crystal, symmetry, case, measured, method, remark, result
Ba₂RhTaO₆, Fm3̄m, -, -, DFT (PBEsol), -, bulk elastic modulus 183 GPa
SnCl2, P21/m, -, SnCl2 (Pnma): volume = 26.49 Å³/atom (diffraction), SevenNet-l3i5 (machine-learned potential), -, mean atomic volume 31.7 Å3/atom
In₃BAs₃Sb, Pm, -, -, DFT (PBEsol), -, theoretical VBM–CBM gap 0.00 eV
GaN, P42/mnm, at 12 GPa, "GaN (P63mc): thermal conductivity = 2 W/(cm K) (single crystal, 1e+18 carriers per cm³, in the basal plane, 298 K, n-type, laser flash); GaN (P63mc) at ambient pressure: thermal conductivity = 200 W/(m K) (along c); GaN (phase not stated) at ambient pressure: thermal conductivity = 2.1 W/(cm K) (298 K, high-quality single crystal)", DFT (PBEsol), -, minimum optical phonon frequency ω_min at the Γ point (imaginary modes negative) 51.26 cm⁻¹; average lattice thermal conductivity at 300 K 140.9 W/m-K; in-plane (⊥ c) lattice thermal conductivity at 300 K 126.5 W/m-K; lattice thermal conductivity in the c direction at 300 K 169.7 W/m-K; orientation-averaged phonon thermal conductivity at 300 K for isotopically pure material 153.7 W/m-K
RbK₄AuBi₂, R3̄m, -, -, DFT (PBEsol), doubtful, ⟨ε∞⟩ 8.503; orientationally averaged refractive index in the long-wavelength limit 2.916
Rh₂In₂Sn, P3̄m1, +3% biaxial strain in the (0001) plane, -, HSE06 hybrid DFT, -, mean atomic volume 19.8 Å3/atom
Ti3AuN, Pm-3m, -, -, r2SCAN meta-GGA, -, minimum optical phonon frequency ω_min at the Γ point (imaginary modes negative) 135.0 cm⁻¹
Zr₃Ir₆Fe₂Co, C2/m, -, -, PET-OMat-S (machine-learned potential), -, S-wave velocity of the polycrystalline material 2.688 km s⁻¹; θD^el 362.1 K
MnFe₂Ni, R3̄m, -, -, HSE06 hybrid DFT, -, theoretical VBM–CBM gap 0.00 eV
Zr2Te3SeCl4, Cm, -, -, rVV10, -, mean atomic volume 28.3 Å3/atom
Al₇As₂Sb₅, R3m, -, -, DFT (PBEsol), -, minimum optical phonon frequency ω_min at the Γ point (imaginary modes negative) 30.54 cm⁻¹; average lattice thermal conductivity at 300 K 23.73 W/m-K; in-plane (⊥ c) lattice thermal conductivity at 300 K 26.13 W/m-K; lattice thermal conductivity in the c direction at 300 K 18.92 W/m-K; orientation-averaged phonon thermal conductivity at 300 K for isotopically pure material 24.05 W/m-K
La₂RhPd, Amm2, -, -, HSE06 hybrid DFT, -, formation energy -0.93 eV/atom
ordered CdS₀.₂₅Se₀.₅Te₀.₂₅, P4mm, -, -, PET-MAD-S 1.6 (machine-learned potential), -, minimum optical phonon frequency ω_min at the Γ point (imaginary modes negative) 28.60 cm⁻¹
ordered In₀.₂Al₀.₈Sb₀.₂P₀.₈, Cm, -, -, r2SCAN meta-GGA, -, theoretical VBM–CBM gap 1.19 eV
Ga₂B₄As₃Sb₃, P3m1, -, -, r2SCAN meta-GGA, -, mean atomic volume 18.9 Å3/atom
In₂SnI₄, C2/m, at 1.5 GPa, -, DFT (PBEsol), -, mean atomic volume 34.5 Å3/atom
chalcopyrite ZnSnN₂, I4̄2d, +2% uniaxial strain along [001], -, PET-MAD-S 1.6 (machine-learned potential), -, elastic strain energy 1.863 meV/atom; uniaxial normal stress (compression negative) 2.299 GPa
WNi₂Ag, P4/mmm, -, -, DFT (PBEsol), -, minimum optical phonon frequency ω_min at the Γ point (imaginary modes negative) 98.46 cm⁻¹; basal-plane resistivity due to electron-phonon scattering at 300 K 9.350 micro-ohm cm; ρph(300 K) along c 10.58 micro-ohm cm; λep 0.263; electron mean free path at 300 K 10.11 nm
B8 MgTe, -, +3% shear strain between [1-100] and [11-20], -, r2SCAN meta-GGA, -, minimum optical phonon frequency ω_min at the Γ point (imaginary modes negative) 91.98 cm⁻¹; ⟨ε∞⟩ 7.590; orientationally averaged refractive index in the long-wavelength limit 2.755
Rb₂BaCd₂O₄, C2/m, -, -, DFT-LDA, -, mean atomic volume 19.9 Å3/atom
MgZn4S4Te, R3m, -, -, r2SCAN meta-GGA, -, minimum optical phonon frequency ω_min at the Γ point (imaginary modes negative) 35.40 cm⁻¹
1T-NbTe₂, -, +2.25% uniaxial strain along [11-20], "unstrained NbTe2 (monoclinic distorted 1T, C2/m): highest zone-centre phonon = 254.1 cm⁻¹ (Raman spectroscopy)", vdW-DF-C09, without LO-TO splitting, maximum zone-center phonon frequency (no LO-TO splitting) 253 cm⁻¹
Pb₃Cd₂S₅, R3̄m, -, -, DFT (PBEsol), -, minimum optical phonon frequency ω_min at the Γ point (imaginary modes negative) 35.91 cm⁻¹
CdCuZn₂, P4/mmm, -, -, HSE06 hybrid DFT, -, electronic density of states near the Fermi level (within about 0.2 eV) 0.154 states/eV per atom